When TeMoO6 (P4mm, no. 99) is calculated with PET-OMAD-S (machine-learned potential) (remark: without LO-TO splitting), the highest optical phonon frequency at Γ is 919 cm^-1.

When Cd2SSe (P-4m2, no. 115) is calculated with GW (G0W0@PBE), the calculated smallest direct gap is 1.569 eV.

When CdMg3S4 (P3m1, no. 156) is calculated with PET-MAD-S 1.6 (machine-learned potential), the formation enthalpy is -1.46 eV atom⁻¹.

We ran PBEsol on WVS4 (P-6m2, no. 187) (under +1.5% shear between [0001] and [11-20]) and found that its net magnetization is 0.07 μ_B/atom.

We ran PBE on PrCr12C6 (R-3m, no. 166) and found that its lattice parameter a is 9.466 Å and its lattice parameter c is 7.679 Å.

When a sheet of gallium monotelluride (GaTe) (uniaxial strain of +3% in the sheet plane, transverse to the shortest primitive vector, no Poisson relaxation) is calculated with PET-MAD-S 1.6+D3(BJ) (machine-learned potential), the lowest zone-centre optic mode frequency (negative when imaginary) is 44.65 cm^-1.

When Sc3SnN (Pm-3m, no. 221) is calculated with PBE, the νH is 0.214, the polycrystalline longitudinal sound velocity is 6.473 km s⁻¹, the isotropic aggregate VS is 3.905 km s⁻¹ and the Debye characteristic temperature from elastic data is 491.9 K.

We ran PBEsol on HgZnSeTe (P3m1, no. 156) and found that its bulk elastic modulus is 48 GPa.

When SrNi3VO8 (R-3m, no. 166) is calculated with r²SCAN, the net magnetization is 0.23 μ_B/atom.

When ZrPtSi2 (Pmc2_1, no. 26) is calculated with PBE (remark: doubtful: it includes the strain energy of another functional's geometry), the formation enthalpy is -0.58 eV atom⁻¹.

We ran RPBE on L12 TaCo3 (P = 5 GPa) and found that its D(EF) is 0.781 states/eV per atom and its Fermi-surface average of vF is 2.979 10⁵ m/s.

When nickeline (NiAs) (P63/mmc) is calculated with PBE, the lattice parameter a is 3.650 Å, the lattice parameter c is 5.042 Å, the crystal density is 7.628 g/cm^3 and the average nearest-neighbor distance ⟨dNN⟩ is 2.456 Å. Experimentally, it has a = 3.62, c = 5.05 Å (NiAs type (B8)) and a density of 7.57 g/cm³ (niccolite, 273 K).

We ran PET-OMat-S (machine-learned potential) on hcp lanthanum metal (+1.6% biaxial strain parallel to (0001)) and found that its cell volume per atom is 38.4 Å³ per atom. Measurements on unstrained La (Fm-3m) find a volume of 37.03 Å³/atom (diffraction).

We ran HSE06+D3(BJ)-ATM on Y6InAlN8 (C2/m, no. 12) and found that its calculated band-gap energy is 1.66 eV.

When GaAlSb2 (Pm, no. 6) (under uniaxial strain of -1.6% in the [010] direction) is calculated with PBEsol, the longest Ga–neighbour distance in the first coordination sphere is 2.656 Å and the mean transverse strain ε_trans is 0.399 %.

When Sn2GeSiO8 (Pm) (-3% biaxial strain in the (001) plane) is calculated with rigid-ion Morse (force field), the cell volume per atom is 10.0 Å³ per atom.

We ran GFN1-xTB (tight binding) on W3MoS4Se4 (P3m1) (-2.4% uniaxial strain along [1-100]) (remark: doubtful) and found that its effective mass of electrons is 0.92 m0.

When Hg5Se4Te (I-4m2) (-2% uniaxial strain along [001]) is calculated with Stillinger-Weber (force field) (remark: without LO-TO splitting), the highest optical phonon frequency at Γ is 215 cm^-1.

We ran PET-OMat-S+D3(BJ) (machine-learned potential) on NaRuO2 (R-3m, no. 166) (under uniaxial strain of -3% in the [0001] direction) and found that its cell volume per atom is 10.6 Å³ per atom. In the lab, unstrained NaRuO2 (R-3m) shows a volume of 10.84 Å³/atom (diffraction).

We ran PBEsol on Ge2HfNbO6 (I4mm, no. 107) (P = 6 GPa) and found that its density of states within about 0.2 eV of the Fermi energy is 0.254 states/eV per atom.

When zinc-blende cadmium monosulfide is calculated with PBE+D3(BJ), the E − EWZ is 0.98 meV atom⁻¹.

When Li2MgNb2O7 (I4/mmm) is calculated with PBEsol, the effective mass of electrons is 0.42 m0.

We ran HSE06 on Ge2STe (Pm, no. 6) (-0.8% biaxial strain parallel to (001)) (remark: doubtful: the step to a band edge, which was taken from another method's bands, may not hold here) and found that its calculated band-gap energy is 0.23 eV.

We ran LDA on CoNiSi2 (Pmc2_1, no. 26) (remark: doubtful: it includes the strain energy of another functional's geometry) and found that its formation enthalpy is -0.56 eV atom⁻¹.